## hexagonal Bi3SiO7 [P6_3]
r²SCAN results
volume: 13.9 Å³ per atom

## tetragonal CaMg6Zr [P4/mmm]
r²SCAN results
volume: 24.3 Å³ per atom

## K2Na2Eu4Ta2O13 [C2/c]
r²SCAN results
volume: 14.9 Å³ per atom
expt.: volume 14.89 Å³/atom (294 K, diffraction)

## C8H12N2S4 [P21/c]
r2SCAN+rVV10 results
volume: 10.5 Å³ per atom

## monoclinic Ca3ZrSi2O9 [P2_1/c]
r²SCAN results
volume: 13.0 Å³ per atom
expt.: volume 13.05 Å³/atom (diffraction)

## C16H12CdN10S2 [P-1]
r2SCAN+rVV10 results
volume: 11.4 Å³ per atom
expt.: volume 12.01 Å³/atom (294 K, diffraction)

## Rb3Nb3O6(BO3)2 [P31m]
r²SCAN results
volume: 13.6 Å³ per atom

## cubic Co2HfGe [Fm-3m]
r²SCAN results
volume: 13.5 Å³ per atom

## Sc2CuIn [Fm-3m]
r²SCAN results
volume: 19.9 Å³ per atom

## monoclinic Cs3LiV2Cl9 [C2/m]
r2SCAN+U+rVV10 results
volume: 25.3 Å³ per atom

## wolframite-type FeNbO4
r2SCAN+U results
volume: 10.9 Å³ per atom
expt.: volume 10.82 Å³/atom (diffraction)

## tetragonal Sc4AgAl3 [I4/mmm]
r²SCAN results
volume: 19.6 Å³ per atom

## tetragonal Nb4CoNi [P4/mcc]
r²SCAN results
volume: 15.5 Å³ per atom

## hexagonal Pd6Ga2As [P-62m]
r²SCAN results
volume: 15.1 Å³ per atom

## monoclinic Hf2TiRh4As4 [Pm]
r²SCAN results
volume: 16.8 Å³ per atom

## trigonal Sr3FeSn2O9 [P-3m1]
r2SCAN+U results
volume: 12.8 Å³ per atom